DFT results

Calculations on cubic LaMn$_7$O$_{12}$ (at 2 GPa) with HSE06 yield a magnetic moment per atom of 1.4 Bohr magnetons per atom. Measurements on LaMn7O12 (C2/m) find a net moment of 0.2 μB/atom (a remanent moment, at a low temperature, by magnetisation measurements, on a polycrystal).

With PET-OMat-S (machine-learned potential), we obtain for LaZr2Pd2 (I4/mmm) a compression modulus of 90 GPa.

Calculations on Ni$_6$Al$_5$Ga intermetallic (Cmmm, No. 65) with MACE-MPA-0 (machine-learned potential) (remark: without LO-TO splitting) yield a highest phonon wavenumber at q = 0 (without LO–TO splitting) of 343 1/cm.

With r2SCAN+rVV10, we obtain for vanadium molybdenum selenide (V$_2$MoSe$_6$) (P-6m2, No. 187) a magnetic moment per atom of 0.2 Bohr magnetons per atom.

Calculations on zirconium titanium silicide (ZrTi$_2$Si$_2$) (P4/mbm, No. 127) (-3% uniaxial strain along [001]) with PET-OMat-S (machine-learned potential) yield an average volume per atom of 16 A^3/atom.

With r²SCAN, we obtain for CoPd$_4$Ga$_5$ intermetallic (P4/mmm, No. 123) (remark: doubtful: it includes the strain energy of another functional's geometry) a formation enthalpy of -0.5 eV atom⁻¹.

Calculations on K$_2$PtI$_3$Br (Amm2, No. 38) with PET-OMat-S (machine-learned potential) yield a formation enthalpy of -1.1 eV atom⁻¹.

With v2-sregTM, we obtain for LaPdAl intermetallic (Pnma, No. 62) a computed E$_g$ of 0.0 eV.

With GFN1-xTB (tight binding), we obtain for hexagonal BN (-1.5% biaxial strain in the (0001) plane) a strain energy E$_s$ of 14.63 meV per atom and an average of the two in-plane principal stresses (tension taken as positive) of -17.59 GPa.

Calculations on manganese gallium sulfide (Mn$_2$Ga$_2$S$_5$) (P6$_3$/mmc, No. 194) (on the lattice of Co2Ga2S5) with r2SCAN+rVV10 yield a computed E$_g$ of 0.0 eV. Experiment gives unstrained Mn2Ga2S5 (P-3m1) a band gap of 1.58 eV (powder, diffuse reflectance).

Calculations on tantalum tungsten titanium carbide (TaWTi$_3$C$_5$) (R3m, No. 160) with mBEEF (remark: doubtful: it includes the strain energy of another functional's geometry) yield a formation enthalpy of -0.7 eV atom⁻¹.

With PBEsol, we obtain for lithium cadmium scandium telluride (LiCd$_2$ScTe$_4$) (I-42m, No. 121) a lowest zone-center optical phonon frequency (negative if imaginary) of 35.27 1/cm.

With r²SCAN, we obtain for Cd$_3$SbCl$_3$ (Pm-3m, No. 221) a ρ$_{calc}$ of 5.124 g cm⁻³, an average distance from each atom to its closest neighbor of 2.840 Å, an a of 5.680 Å and a mean distance d$_{avg}$ of the 4 nearest atoms from the Cl site of 2.840 Å.

With r²SCAN, we obtain for Cd7S5SeTe (R3m) a formation enthalpy of -0.6 eV atom⁻¹.

Calculations on VWNi8 (Pmmm) with r²SCAN yield an a of 2.539 Å, a b lattice parameter of 3.541 Å, a c lattice constant of 12.48 Å, a ρ$_{calc}$ of 10.42 g cm⁻³ and an average distance from each atom to its closest neighbor of 2.459 Å.

With HSE06, we obtain for barium titanium ruthenium oxide (Ba$_4$TiRuO$_8$) (Cmmm, No. 65) (on the lattice of Sr4TiRuO8) a max. atomic spin moment m$_s$ of 1.458 Bohr magnetons.